compound & space group & functional & average volume per atom [Å3/atom] & experiment \\
\hline
Ta$_{2}$CSe$_{2}$ & No. 166 & optB86b-vdW & 17.3 & - \\
Ba$_{2}$CaLaSb$_{3}$ (barium calcium lanthanum antimonide) & No. 198 & r2SCAN+rVV10 & 36.4 & - \\
Tl$_{2}$SrHfS$_{4}$ (thallium strontium hafnium sulfide) & No. 15 & r2SCAN+rVV10 & 25.6 & - \\
Ho2ScTaO7 & Imma & r²SCAN & 12.4 & - \\
Ag3In(CN)6 & P-31m & r²SCAN & 19.6 & - \\
Ti$_{3}$Ir$_{2}$PdGa$_{3}$ intermetallic & No. 189 & r²SCAN & 15.1 & - \\
AgSbS$_{2}$ & No. 15 & r2SCAN+rVV10 & 21.7 & AgSbS2 (Cc): volume 23.17 Å³/atom (diffraction) \\
Zn$_2$KAs$_2$ & I4/mmm, tetragonal & PBEsol & 22.5 & - \\